At the LDA level, Ti5C2N3 (R-3m) (-3% biaxial strain in the (0001) plane) shows a mean density of states in a window of roughly ±0.2 eV centred on E_F of 0.302 states/eV per atom, an E_strained − E_unstrained of 36.22 meV per atom and a direction-averaged in-plane stress σ_ip (positive for tension) of -21.70 GPa.
According to Stillinger-Weber (force field), wurtzite cadmium telluride (P6_3mc) (+0.5% (0001) biaxial strain) has a min. optical phonon freq. at Γ (imag. as negative) of 53.33 cm-1.
At the PBEsol level, orthorhombic Ce4Se3O4 (Amm2) (lattice fixed to that of La4Se3O4) shows a largest atomic spin magnetic moment of 0.908 Bohr magnetons.
At the LDA level, tetragonal Ba3AlNbO7 (I4mm) shows a calculated min. direct gap of 0.590 eV.
At the PBE level, rhombohedral MgGa2As2 (R-3m) shows an elastic tensor component C33 of 107.4 GPa and an elastic tensor component C44 of 25.50 GPa.
According to LDA, SnO2 (P213) has an average volume per atom of 19 Å³ per atom. As measured, SnO2 (P42/mnm) has a volume of 11.91 Å³/atom (diffraction).
At the HSE06@PBE level, hexagonal AlB2N3 (P6_3mc) (-0.5% (0001) biaxial strain) shows a calculated min. direct gap of 6.461 eV.
At the MACE-MPA-0 (machine-learned potential) level, Mg7Ta (Fm-3m) shows an E_f of 0.2 eV atom⁻¹.
According to PET-OMat-S (machine-learned potential), NiPb2 (Pnnm) has an E_f of 0.1 eV atom⁻¹.
At the PBEsol level, trigonal CsTlSnF6 (P3m1) shows an E_f of -2.5 eV atom⁻¹.
According to optB88-vdW, trigonal iridium disulfide (P-3m1) (remark: doubtful: it includes the strain energy of another functional's geometry) has a relative energy vs. the Pnma polymorph of 110.9 meV per atom.
According to GW (G₀W₀@PBE), trigonal Mg2SSe (P3m1) has a calculated min. direct gap of 4.468 eV.
At the PET-OMat-S (machine-learned potential) level, monoclinic ZrTi2PdSi4 (Pm) shows a min. optical phonon freq. at Γ (imag. as negative) of 67.89 cm-1.
According to PBE, tetragonal Pb2SnTiO6 (P4/mmm) has an average volume per atom of 13 Å³ per atom.
At the MACE-MPA-0 (machine-learned potential) level, orthorhombic Re2FeCu (Pmm2) (ε_[001] = -2.4%, uniaxial) shows an E_strained − E_unstrained of 5.530 meV per atom and a uniaxial normal stress (compression negative) of -5.365 GPa.
At the optB88-vdW level, cubic Cs3Sr (Pm-3m) (remark: without LO-TO splitting) shows a highest Γ-point phonon frequency of 53 cm-1.